## LiFeSi (P21/m, #11)
r2SCAN+rVV10 results
computed band gap: 0.00 eV

## Ba2Sb (I4/mmm, #139)
r2SCAN+rVV10 results
formation energy: -1.10 eV atom⁻¹

## HfFeRh2 (Fm-3m, #225)
r²SCAN results
remark: the magnetic order is undecided
total magnetic moment per atom: 0.99 μB/atom

## NiSbF8 (C2/m, #12)
r2SCAN+U results
mean atomic volume: 12.7 A^3/atom

## CaMg2Pt (Cmcm, #63)
r²SCAN results
mean atomic volume: 22.7 A^3/atom

## BaSr2Sb2 (P-3m1, #164)
GGA-PBE results
mean atomic volume: 43.1 A^3/atom

## Li4MnO3 (Cm)
r²SCAN results
total magnetic moment per atom: 0.00 μB/atom

## Ce2Ir2O7 (Fd-3m, #227)
a learned potential, quasi-harmonic to first order, on a structure that the potential relaxed and DFT didn't results
MLIP-predicted CLTE at room temperature, averaged over the three axes: 9.2 ppm/°C
average linear CTE (300–1000 K, MLIP): 10.7 ppm/°C
MLIP-predicted mode-averaged Gruneisen parameter at room temperature: 2.08
MLIP-predicted isochoric thermal pressure coefficient at room temperature: 5.53 MPa/K
a-axis CTE at room temperature (MLIP): 9.2 ppm/°C
b-axis CTE at room temperature (ML potential): 9.2 ppm/°C

## P2S9 (P1, #1)
r2SCAN+D4 results
total magnetic moment per atom: 0.00 μB/atom

## CaMnIrO6 (Fdd2, #43)
r²SCAN results
crystal density: 5.76 g/cc
energy relative to the most stable decomposition products: 30 meV atom⁻¹
E_coh per atom: 5.04 eV atom⁻¹

## BaMg2As2 (I4/mmm, #139)
r²SCAN results
total magnetic moment per atom: 0.00 μB/atom

## K2AgAuO4 (Immm)
r²SCAN results
static relative permittivity: 6.3

## NaCuO2 (C2/m, #12)
r2SCAN+rVV10 results
mean atomic volume: 11.1 A^3/atom
measured: volume = 11.44 Å³/atom (diffraction)

## RbRhPb3 (P63/mmc, #194)
r2SCAN+rVV10 results
formation energy: -0.16 eV atom⁻¹

## tetragonal Na3SbS4
GGA-PBE results
mean atomic volume: 24.1 A^3/atom
measured: volume = 23.39 Å³/atom (diffraction)

## MgS2O7 (P21, #4)
GW (G0W0@r2SCAN) results
computed band gap: 10.10 eV

## Sr3PBr3 (Pm-3m, #221)
r2SCAN+rVV10 results
total magnetic moment per atom: 0.00 μB/atom

## BeGeF4 (P21/m, #11)
DD-RSH-CAM with spin-orbit coupling results
computed lowest direct band-to-band transition energy minus band gap in DD-RSH-CAM: 0.24 eV

## MnZn2As2 (P-3m1, #164)
r²SCAN results
G-modulus: 33 GPa
elastic modulus: 85 GPa

## ZnFeInO4 (R3m, #160)
r2SCAN+U+rVV10 results
total magnetic moment per atom: 0.00 μB/atom

## HgAuSCl (P21/m, #11)
r2SCAN+D3 results
mean atomic volume: 25.9 A^3/atom

## Cs3W2I9 (R3m, #160)
r2SCAN+rVV10 results
crystal density: 5.66 g/cc
energy relative to the most stable decomposition products: 41 meV atom⁻¹
E_coh per atom: 3.15 eV atom⁻¹

## MnO (I-4m2)
r2SCAN+U results
computed lowest direct bandgap: 1.07 eV

## CsPdPO4 (I4/mcm, #140)
r2SCAN+rVV10 results
crystal density: 3.81 g/cc
energy relative to the most stable decomposition products: 89 meV atom⁻¹
E_coh per atom: 4.75 eV atom⁻¹